Simulation summary

Compound  Space group  Case  experimental value  Method  Computed minimum direct band gap [eV]
BiSc₅Se₂Te₇  -  freestanding sheet  -  HSE06 hybrid DFT  1.522
HfZrTi₂O₈  C222, no. 21  under biaxial strain of +1% in the (100) plane  -  GLLB-SC  4.404
CdSe₅  Pmn2₁, no. 31  -  -  HSE06@PBE  1.164
Sr₄ZrTi₃O₁₂  Pmmm, no. 47  P = 4 GPa  -  HSE06 hybrid DFT  3.695
δ-MgB₂H₈  -  under biaxial strain of -0.5% in the (100) plane  -  r2SCAN+D4  5.768
GaAlPSb  P3m1, no. 156  -  -  GGA-PBE  0.185
GaB₂N₂Sb  Cm, no. 8  -  -  GGA-PBEsol  0.435
Al₂AsSb  P-4m2, no. 115  -1% strain applied along the [110] axis  -  GGA-PBE  0.703
MgGeN2  R-3m  -0.8% uniaxial strain along [0001]  MgGeN2 (Pna21): band gap = 4.28 eV (film, optical transmittance)  HSEsol  3.925
CaCl₂  Fm-3m, no. 225  -  CaCl2 (Pnnm): band gap = 10.5 eV (single crystal, XPS and quantum yield)  GGA-PBE  4.885
SnGe₂Si₃N₈  Pm, no. 6  -  -  HSE06@PBE  3.747
h-BN  P6₃/mmc, no. 194  applied [11-20]–[1-100] shear of +1.5%  BN (hexagonal (layered), P63/mmc): smallest direct gap = 6.42 eV (film, 300 K, photocurrent excitation spectroscopy)  HSE06@PBE  4.835